With GGA-PBE, we obtain for orthorhombic SrPbTi2O6 (Amm2, orthorhombic) (biaxially strained by -1% in the (001) plane) a hole mass (harmonic mean over directions) of 0.703 m_e.
With GGA-PBE, we obtain for cubic HfFe2 (Fd-3m, cubic) a net moment of 0.99 μB per atom. Measurements on it find a saturation moment per atom of 0.973 μB (MgCu2 type).
With PET-OMAD-S (machine-learned potential), we obtain for scheelite-type yttrium arsenate (I41/a, tetragonal) a volume of 11.7 Å³ per atom. Measurements on YAsO4 (I41/amd) find a volume of 12.40 Å³/atom (diffraction).
With TPSS, we obtain for hexagonal InCuSn2 (P-6m2, hexagonal) (remark: doubtful: it includes the strain energy of another functional's geometry) an energy of formation of 0.06 eV per atom.
Calculations on B2 YCu (under an applied pressure of 4 GPa) with SevenNet-0 (machine-learned potential) yield a volume of 20.0 Å³ per atom.
With vdW-DF, we obtain for monoclinic TaTi2Ni2Si3 (Pm, monoclinic) a density of states within about 0.2 eV of the Fermi level of 0.879 states/eV per atom.
Calculations on wurtzite cadmium telluride (biaxially strained by +2% in the (0001) plane) with GGA-PBE yield a lattice constant a of 4.769 Å, a lattice constant c of 7.558 Å, a density of 5.354 g/cm³, a mean distance to the nearest neighbour of 2.877 Å, a shortest distance from Cd to its first shell of neighbours of 2.877 Å and a longest distance from Cd to its first shell of neighbours of 2.897 Å. Experiment gives unstrained CdTe (P63mc) a = 4.57, c = 7.47 Å. Experiment gives unstrained CdTe (wurtzite, P63mc) a density of 5.9 g/cm³ (300 K).
With GGA-PBE, we obtain for tetragonal Mg2SSe (P-4m2, tetragonal) (biaxially strained by +3.6% in the (001) plane) a lattice constant a of 4.281 Å, a lattice constant c of 5.521 Å, a density of 2.620 g/cm³, a mean distance to the nearest neighbour of 2.525 Å, a shortest distance from Se to its first shell of neighbours of 2.592 Å and a longest distance from Se to its first shell of neighbours of 2.592 Å.
Calculations on rhombohedral Y3Sc3InN7 (R3m, rhombohedral) (biaxially strained by +0.75% in the (0001) plane) with GGA-PBEsol yield a strain normal to the (0001) plane of -0.391 %.
With PBE+D3(BJ), we obtain for jadeite (NaAlSi2O6) (C2/c, monoclinic) a mean electron mass of 0.44 electron masses.
Calculations on rutile-type manganese(II) fluoride (biaxially strained by +1.2% in the (001) plane) with GGA-PBEsol (remark: not the ground state) yield a net moment of 1.67 μB per atom.
With GGA-PBEsol, we obtain for a sheet of HfSSe a lowest optical phonon at the zone centre (negative if imaginary) of 111.3 cm⁻¹.
Calculations on tetragonal Ge2TiZrO6 (P4/mmm, tetragonal) with r2SCAN meta-GGA (remark: doubtful) yield a hole mass (harmonic mean over directions) of 1.626 m_e.
With EAM (force field), we obtain for TiAl2 (Cmmm) a shear modulus (Hill average) of 21.49 GPa and a Young's modulus (Hill average) of 56.81 GPa.
Calculations on trigonal Ga2AlN3 (P3m1, trigonal) (+2.25% shear deformation between [1-100] and [0001]) with GLLB-SC yield a calculated smallest direct gap of 3.524 eV. Measurements on Ga2AlN3 (alloy, P63mc) find a band gap of 4.09 eV (film, photoluminescence peak).
With LAK, we obtain for cubic perovskite GeTiO3 a shear modulus (Hill average) of 90.71 GPa, a Young's modulus (Hill average) of 234.2 GPa, an elastic constant C11 of 321.8 GPa, an elastic constant C12 of 119.5 GPa and an elastic constant C44 of 84.35 GPa.
Calculations on trigonal Cd2Mg6S5Se3 (P3m1, trigonal) (+3% equibiaxial strain in (0001), other strain components zero) with mBJ yield a mean electron mass of 0.37 electron masses.
Calculations on trigonal Sb4Al2N3As3 (P3m1, trigonal) with BLYP (remark: doubtful: it includes the strain energy of another functional's geometry) yield an energy of formation of 0.17 eV per atom.
Calculations on cubic Cu2AuSn (Fm-3m, cubic) (at the lattice parameters of Cu2CoSn) with WC yield a density of states within about 0.2 eV of the Fermi level of 0.195 states/eV per atom and a mean Fermi velocity of 13.18 10⁵ m/s.
With r2SCAN meta-GGA, we obtain for BiCoS3 (P4mm) (-1% uniaxial strain along [001]) a density of states within about 0.2 eV of the Fermi level of 0.776 states/eV per atom.
Calculations on FeCo2 (P-6m2) with GGA-PBEsol (remark: doubtful: the run may have ended in a false, metastable or unconverged electronic or spin state) yield a net moment of 1.46 μB per atom.
With PET-OMat-S (machine-learned potential), we obtain for orthorhombic SnGeO4 (Cmmm, orthorhombic) a volume of 11.2 Å³ per atom.
With GGA-PBEsol, we obtain for monoclinic Ti5MoIr6 (Pm, monoclinic) (biaxially strained by -1.5% in the (010) plane) a volume of 14.4 Å³ per atom.
Calculations on cubic Sb (antimony) (Fm-3m, cubic) with WC+SOC yield a density of states within about 0.2 eV of the Fermi level of 0.706 states/eV per atom and a mean Fermi velocity of 13.21 10⁵ m/s.
Calculations on a sheet of HfSe2 (hafnium diselenide) with SevenNet-0+D3(BJ) (machine-learned potential) yield a lowest optical phonon at the zone centre (negative if imaginary) of 102.3 cm⁻¹.
Calculations on trigonal HfSiGe2 (P3m1, trigonal) with GGA-PBE yield an energy of formation of 0.35 eV per atom.
With GGA-PBE, we obtain for kappa-Fe3AlC (Pm-3m, cubic) a density of states within about 0.2 eV of the Fermi level of 0.922 states/eV per atom, a spin polarisation near the Fermi level of -57.66 % and a largest spin moment on one atom of 1.073 μB.
Calculations on trigonal MgCdZnO3 (P3m1, trigonal) with GGA-PBEsol yield an energy of formation of -1.70 eV per atom.
Calculations on RhCo3O6 (Pc) with PBE+U yield a largest spin moment on one atom of 2.430 μB.
With GGA-PBEsol, we obtain for BaCaZr2O6 (P4/mmm) (at 4 GPa) a calculated smallest direct gap of 3.473 eV.
With GGA-PBEsol, we obtain for tetragonal CoNiSi4 (P4/mmm, tetragonal) (biaxially strained by -4.5% in the (001) plane) a calculated band gap of 0.00 eV.
With r2SCAN meta-GGA, we obtain for rhombohedral In2GaAlSb4 (R3m, rhombohedral) (uniaxially strained by -1.5% along [11-20]) an energy relative to the unstrained cell of 1.642 meV/atom and a uniaxial stress, positive in tension of -1.082 GPa.